First-principles data

formula, symmetry, system, method, remark, result, expt.
ScInAlN3, Cc, -, PET-OMAD-S (machine-learned potential), -, VRH shear modulus G 61.54 GPa; Hill Young's modulus EH 162.9 GPa, -
Cs6OCl4, R-3c, -, DFT (PBEsol), -, volume 37 Å³/atom, volume 38.18 Å³/atom (diffraction)
Sc4IrCuZn2, R-3m, "Ca replacing Sc (next to 1 Cu, 3 Ir and 4 Zn), 1 in every 16 substituted", DFT (PBEsol), "doubtful: the average over energy may be far from the value at the Fermi level itself, and can even change the other way", electronic density of states near the Fermi level (within about 0.4 eV) 0.653 states/eV per atom, -
D022 NbPd3 (100), I4/mmm, 3.9-Å-thick slab, r2SCAN meta-GGA, -, WF 4.8 eV, -
CdO, F-43m, "(110) surface, 7.2 Å film", HSE06 hybrid DFT, -, calculated smallest direct gap 1.755 eV, "CdO (Fm-3m): smallest direct gap 2.22 eV (polycrystal, optical, degenerate n-type, annealed at 800 C, Burstein shifted, photocurrent spectroscopy)"
InAlPAs, Pm, "Pb replacing In (site 2 of 3), 1 in every 6 substituted", LAK, doubtful: it includes the strain energy of another functional's geometry, energy of substitution 1.9 eV, -
Rh2S3, R-3c, "Ni substituting for Rh, 1 in 12", DFT (PBE), -, total magnetic moment per cell 1.002 μB; largest local spin magnetic moment μ_spin 0.514 μB, -
Sn2S3Se, P-1, "neutral Se interstitial, 24-atom cell, from the pure elements", PBE+D3(BJ), -, E_f 1.7 eV, -
Ga3PAs2 (11-20), P3m1, 3.9-Å-thick slab, DFT (PBEsol), -, calculated E_gap 1.6 eV, -
Ni6CuInAu4, Pmm2, -, DFT (PBEsol), -, mass density 12.03 g/cm3; mean nearest-neighbour (NN) spacing 2.468 angstrom; a-axis lattice constant 4.260 angstrom; unit-cell parameter b 4.966 angstrom; lattice parameter c 8.603 angstrom; In–neighbour distance averaged over the 6 closest atoms 2.589 angstrom, -
Mg2AsCl, R3m, -, DFT (PBEsol), -, calculated E_gap 0.0 eV, -
NiZnAl4, I422, "Ag replacing Zn, 1 in every 4 substituted", DFT (PBEsol), -, energy of substitution 0.3 eV, -
In3GaTe4, I422, -, DFT (PBEsol), -, volume 29 Å³/atom, -
TiMoN2, P-6, "In replacing Mo (site 1 of 3), 1 in every 9 substituted", PET-OMAD-S (machine-learned potential), -, energy of substitution 3.4 eV, -
LiC, Immm, -, PBE0, -, calculated max. energy gap near EF 5.497 eV; calculated energy of the lowest unoccupied state relative to the highest occupied state 5.497 eV, -
CoRu2Al3, P-3m1, -, DFT (PBEsol), -, "Drude plasma energy ħω_p averaged over directions 5.500 eV; bare in-plane plasma frequency ωp,ab 5.579 eV; intraband plasma energy for polarisation parallel to the c axis 5.339 eV; ⟨ρλ⟩ (orientational average) 8.603 10⁻¹⁶ Ω m²; basal-plane ρλ 8.765 10⁻¹⁶ Ω m²; ρλ along the c-axis 8.298 10⁻¹⁶ Ω m²", -